Computed values

crystal  space group  theory  heat of formation [eV per atom]  experiment
tetragonal AlMg2CuSe4  No. 121  r2SCAN+rVV10  -1.08  -
orthorhombic Ta3S2  No. 39  r²SCAN  -0.88  -
cubic V2Sm2O7  No. 227  r2SCAN+U  -3.15  -
Tl2HfTe3  P21/m  r2SCAN+rVV10  -0.67  -
Bi2CuSe3Cl  P21/m  r2SCAN+rVV10  -0.52  -
orthorhombic RuCeC2  No. 38  r²SCAN  -0.26  -
monoclinic MoNdO4  No. 14  HSE  -2.62  -
BaAu2S2  I41/amd  r2SCAN+rVV10  -1.07  -
orthorhombic Ag2BaF4  No. 62  r²SCAN  -2.38  -
Na2CdTeS  P3m1  r²SCAN  -1.01  -
Hf3N  P6322  r2SCAN+rVV10  -1.09  -
monoclinic Sn2Cd2Sb3P  No. 5  r2SCAN+rVV10  -0.06  -
orthorhombic USr3N4  No. 42  r²SCAN  -1.26  -
tetragonal Sn3Ti2  No. 83  GGA-PBEsol  -0.18  -
monoclinic Al2GaNa4Si3O12Br  No. 9  r²SCAN  -2.76  -
monoclinic Ti3Sr2O8  No. 12  r2SCANh  -3.41  -
1T-ZrS2  No. 164  r²SCAN  -1.80  formation enthalpy = -1.98 eV/atom (powder, assessed value from the OECD NEA thermochemical review)
tetragonal NbCu2AgSe4  No. 111  HSE  -0.63  -
triclinic Al2(C8H22N2)(PO4)2F2  No. 2  r2SCAN+D4  -1.05  -
orthorhombic Ba3CO3Cl4  No. 62  r²SCAN  -2.73  -
rhombohedral Bi6SeO12  No. 148  r2SCAN+rVV10  -1.18  -
orthorhombic HgAuMg4  No. 26  r²SCAN  -0.37  -
rhombohedral ordered Hf0.75Zr2.25O  No. 155  r²SCAN  -1.51  -
tetragonal Ir3Pu4Li  No. 140  r²SCAN  -0.58  -